Calculated properties

MgB4 [Pnma]
functional: r2SCAN
volume: 8.9 Å³ per atom
experimental value: volume 9.04 Å³/atom (diffraction)

Sn4S3Te [Cmmm], at 4 GPa
functional: PET-OMat-S (machine-learned potential)
volume: 25.2 Å³ per atom

SnHg2STeSe [Cmcm, orthorhombic]
functional: PBEsol
volume: 24.6 Å³ per atom

Hf2LaKO6 [P4/mmm, tetragonal]
functional: PBEsol
volume: 13.6 Å³ per atom

CrBaF6 [R-3m, rhombohedral], opposite spins on successive (0001) layers
functional: PBEsol
volume: 13.6 Å³ per atom
experimental value: CrBaF6 (R-3m): volume 13.83 Å³/atom (diffraction)

NiPtBa2Sb2 [P-6m2, hexagonal]
functional: HSE06
volume: 29.1 Å³ per atom

NiCoZr2 [Amm2, orthorhombic], uniaxially strained by -1% along [001]
functional: EAM (force field)
remark: doubtful: it relaxed to a cell whose proportions differ from the given one's by over 8%
volume: 16.0 Å³ per atom

Ga4Ir3Co [Im-3m, cubic]
functional: r2SCAN
volume: 13.5 Å³ per atom